Simulation summary

Task: estimate the GFN1-xTB (tight binding) result for GeSi$_2$N$_4$ (Pm) (under 3 GPa).
Answer: calculated smallest direct gap 4.118 eV

Q: What does DFT (LDA) give for B$_6$Sb (R-3m)?
A: The calculated smallest direct gap is 2.439 eV.

Task: estimate the DFT-PBE result for LaHfNO$_2$ (Pmma).
Answer: calculated smallest direct gap 1.381 eV
As measured, LaHfNO2 (Pnma) has a band gap of 3.35 eV.

Task: estimate the r2SCAN0 result for NaLaSn$_2$O$_6$ (Fm-3m).
Answer: calculated smallest direct gap 4.758 eV